First-principles data

formula; symmetry; system; method; remark; calculated band-gap energy [eV]; lab value
PtMn; P4/mmm; +2.25% uniaxial strain along [100], other dimensions held; DFT-HSE06; -; 0.00; unstrained PtMn (P4/mmm): band gap 0 eV (metallic, no gap)
SnGeSSe; Pm; -; DFT-HSE06; -; 0.98; -
Ba2RuZnO6; Fm-3m; -; DFT-HSE06; "not the ground state; doubtful"; 0.59; -
C2H18CdN2O12S2; P-1; at 1 GPa; GW (G0W0@r2SCAN); -; 8.04; -
BeHgGe2P4; C2; -; TASK; -; 1.47; -
CoNi12Ag3; P4/mmm; -; DFT-HSE06; doubtful: the cell isn't fully relaxed; 0.00; -
Ca3Hf2S7; I4/mmm; -; r2SCANh; -; 1.12; -
La3Pb7; Cmmm; -; DFT-HSE06; -; 0.00; -
TiAlMo5; Fmm2; at 6 GPa; DFT-r2SCAN; -; 0.00; -
Ge3S4Te2; P3m1; +1% biaxial strain in the (0001) plane, other dimensions held; r2SCAN+rVV10; -; 0.00; -
InTe2; P-3m1; -; r2SCAN+D3(BJ); -; 0.00; -
Ag2GeSSe2; Cmc2_1; -; MS0; -; 0.44; -
MnTiVSe4; Cm; spins parallel; DFT-PBEsol; -; 0.00; -
BSb; P4_2/mnm; +1.2% shear strain between [110] and [001]; r2SCAN+D3(BJ); -; 0.75; -
Sr2ScNbO6; I4/m; on the lattice of Sr2FeNbO6; evGW0@r2SCAN; -; 5.23; -
Co3Rh2PtNi2; Cm; -; DFT-HSE06; -; 0.00; -
Zr3TiHf2Ge4; Amm2; -; DFT-PBEsol; -; 0.00; -
Hf4Ru3Zn; P4/mmm; at 2 GPa; DFT-HSE06; -; 0.00; -
Tl8Al; I4/mmm; on the lattice of In8Al; DFT (LDA); -; 0.00; -
Pt8Cu; I4/mmm; -; HSE12; -; 0.00; -
InMgTiCl6; P312; on the lattice of InCdTiCl6; TASK; -; 0.63; -
Ag2ZnSnS3Te; Cm; -; WC; -; 0.00; -
ReSnTeS2Se; Cm; +3% biaxial strain in the (010) plane, other dimensions held; DFT-HSE06; -; 0.00; -
Co2NiGa3; P4/mmm; -0.5% biaxial strain in the (001) plane; DFT-r2SCAN; -; 0.00; -
La2Cu2Se5; P42/m; -; DFT-r2SCAN; -; 0.00; -
KLuTe2; R-3m; on the lattice of KGdTe2; DFT-HSE06; -; 2.19; -
TlNbF8; Amm2; -; DSH; -; 5.78; -
LuFeNO; P4/mmm; spins up-down-up-down; HISS; doubtful; 2.13; -
Sc3GaAlSb5; Imm2; -; OFR2; -; 0.71; -
PbSi3C2Ge2; P-4m2; on the lattice of SnSi3C2Ge2; DFT-r2SCAN; -; 0.00; -
HfClI3; P6_3mc; -; B1WC; -; 4.19; -
HfZr2Pt4Bi4; C2; -; DFT-HSE06; -; 0.78; -